Calculated properties

Task: estimate the DFT (PBEsol) result for AgCdAlTe3 [Cm] (-0.8% biaxial strain in the (001) plane).
Answer: cell volume per atom 31.2 A^3/atom

Q: What does SevenNet-l3i5 (machine-learned potential) give for Ca2MgAsN [P4/mmm]?
A: The bulk modulus is 59 GPa.

Q: What does DFT (PBEsol) give for Sr2Zn3Ga4Si [P-4m2] (-0.8% biaxial strain in the (001) plane)?
A: The cell volume per atom is 19.4 A^3/atom.

Task: estimate the DD-r²SCANH result for ordered MgS$_{0.5}$Se$_{0.5}$ [I$\bar{4}$2d].
Answer: calculated band-gap energy 4.88 eV

Task: estimate the MACE-MPA-0 (machine-learned potential) result for In$_{5}$BP$_{3}$Sb$_{3}$ [P3m1].
Answer: heat of formation 0.13 eV per atom

Task: estimate the RPA@r²SCAN result for HfMoSi$_{2}$C$_{4}$ [P3m1].
Answer: heat of formation 0.16 eV per atom

Task: estimate the DFT (PBEsol) result for Zr$_{2}$MoGa$_{2}$ [P4/mbm].
Answer: DOS within ~0.2 eV of E$_{F}$ 0.625 states/eV per atom

Q: What does DFT (PBEsol) give for BaCuPO$_{4}$ [I$\bar{4}$]?
A: The calculated band-gap energy is 1.33 eV.

Q: What does DFT (PBEsol) give for Cs$_{2}$KTiF$_{6}$ [Fm$\bar{3}$m] (biaxially strained by -2.25% in the (111) plane, cell otherwise fixed)?
A: The spin polarization around the Fermi energy is 100 %, the largest single-site spin moment (m$_{max}$) is 0.796 μ_B and the mean in-plane normal stress in the tension-positive convention is -2.163 GPa.

Task: estimate the DFT-LDA result for Na$_{3}$AlF$_{6}$ [I4/mmm] (at p = 15 GPa).
Answer: cell volume per atom 11.2 A^3/atom
Experiment gives Na3AlF6 (P21/c) at ambient pressure a volume of 11.72 Å³/atom (diffraction).

Q: What does DFT (r2SCAN) give for Ge$_{2}$H$_{2}$Cl$_{4}$ [P2$_{1}$/c]?
A: The calculated band-gap energy is 4.53 eV.

Task: estimate the DFT (r2SCAN) result for WSi$_{3}$C$_{4}$ [R3m].
Answer: heat of formation -0.04 eV per atom

Q: What does DFT (PBEsol) give for UCu2P2O10 [C2/m]?
A: The heat of formation is -2.04 eV per atom.

Q: What does r²SCAN-L give for C$_{6}$H$_{16}$I$_{2}$N$_{2}$Pd [C2/c] (at p = 4 GPa)?
A: The calculated minimum direct band gap is 1.760 eV.

Task: estimate the WC result for NbMn$_{2}$Ga [Fm$\bar{3}$m] (at the lattice parameters of MoMn$_{2}$Ga).
Answer: DOS within ~0.2 eV of E$_{F}$ 0.875 states/eV per atom, average v$_{F}$ 1.933 10⁵ m/s, spin polarization around the Fermi energy -90.66 % and largest single-site spin moment (m$_{max}$) 1.242 μ_B

Q: What does DFT (r2SCAN) give for VPt$_{2}$S$_{2}$Se$_{4}$ [P$\bar{3}$m1] (without spin polarization) (remark: doubtful: it includes the strain energy of another functional's geometry)?
A: The ΔE with respect to the FM-initialized state is 438.1 meV per V atom.